DFT results

| formula | space group | system | method | remark | result | experiment |
|---|---|---|---|---|---|---|
| SnNiZr4 | I422 | - | r2SCAN+rVV10 | - | volume per atom 20.5 Å³/atom | - |
| Ga3InPSb3 | P3m1 | +2% uniaxial strain along [0001], other dimensions held | DFT-PBEsol | - | strain energy 3.673 meV atom⁻¹; σ (uniaxial, tension positive) 2.179 GPa | - |
| Ni2SrAs2 | I4/mmm | -1.5% biaxial strain in the (100) plane | PBEsol+DMFT | - | calculated bandgap energy 0.00 eV | unstrained Ni2SrAs2 (I4/mmm): band gap 0 eV (a metal, no gap) |
| Ti2NbTaC3 | R3m | - | hybrid DFT (HSE06) | - | calculated bandgap energy 0.00 eV | - |
| Pt2Se3Te | P3m1 | - | r2SCAN+D3(BJ) | - | volume per atom 21.7 Å³/atom | - |
| Hf2Se | P63/mmc | - | DFT (r2SCAN) | without LO-TO splitting | top zone-centre optical mode 214 cm-1 | - |
| K2FrI2Br | Cm | - | hybrid DFT (HSE06) | - | calculated bandgap energy 4.61 eV | - |
| MgAl2Se4 | I-42m | - | DFT (r2SCAN) | - | volume per atom 25.2 Å³/atom | - |
| AuNbTi | P4/nmm | - | DFT (r2SCAN) | - | volume per atom 17.2 Å³/atom | - |
| Cd2KCsAsP | C2/m | - | rev-vdW-DF2 | doubtful: it includes the strain energy of another functional's geometry | formation energy per atom -0.39 eV/atom | - |
| AlGaZn2Ce | Imm2 | - | DFT (r2SCAN) | - | magnetization M 0.19 μB per atom | - |
| CoTa4Si | I422 | - | hybrid DFT (HSE06) | doubtful: it includes the strain energy of another functional's geometry | formation energy per atom -0.39 eV/atom | - |
| PtRhSi | F-43m | - | DFT (r2SCAN) | - | formation energy per atom -0.86 eV/atom | - |
| PbZr2HfO8 | I-42m | at 5 GPa | r2SCANh | - | calculated bandgap energy 3.50 eV | - |
| CdMgTe2 | P-4m2 | at 1.5 GPa | DFT (r2SCAN) | doubtful: two programs disagree under PBEsol | mean κ_lat (T = 300 K) 5.199 W/m·K; lattice contribution to the thermal conductivity normal to the c axis at 300 K 5.320 W/m·K; isotropic average of the lattice thermal conductivity tensor at 300 K in the absence of isotopic disorder 5.311 W/m·K | - |
| PtCoGeSi | Pmc21 | - | rMS-RPBEl | - | calculated bandgap energy 0.00 eV | - |
| TaInO4 | C2/m | - | DFT (r2SCAN) | - | average In-site bond length (6 nearest neighbors) 2.178 Å | - |
| FeGaLa2O6 | R-3 | - | PET-OMat-S (machine-learned potential) | not the ground state | G_VRH 71.55 GPa; VRH Young's modulus 186.2 GPa; elastic stiffness c11 262.5 GPa; elastic stiffness c12 128.7 GPa; elastic stiffness c13 93.75 GPa; elastic stiffness c33 252.4 GPa | - |
| Ti3Ta2NbC6 | P-3m1 | - | PET-OMAD-S (machine-learned potential) | - | elastic stiffness c44 187.0 GPa; Poisson's ratio (Hill) 0.243; longitudinal acoustic velocity (polycrystalline average) 7.271 km s⁻¹; polycrystalline transverse sound velocity 4.237 km s⁻¹; Θ_D (elastic) 640.4 K | - |
| Zn6S5Se | Pmm2 | - | DFT-PBEsol | - | volume per atom 19.7 Å³/atom | - |
| Rb2AuCl | R3m | - | DFT-PBEsol | - | formation energy per atom -0.98 eV/atom | - |
| In4Al2NSbAs4 | Pm | +0.5% uniaxial strain along [100] | hybrid DFT (HSE06) | - | volume per atom 25.0 Å³/atom | - |
| GaAl3C2O2 | Fmm2 | +1.6% uniaxial strain along [010], other dimensions held | hybrid DFT (HSE06) | - | calculated bandgap energy 1.93 eV | - |
| Au3La3SbP2H3 | R3 | - | DFT-PBEsol | - | formation energy per atom -0.84 eV/atom | - |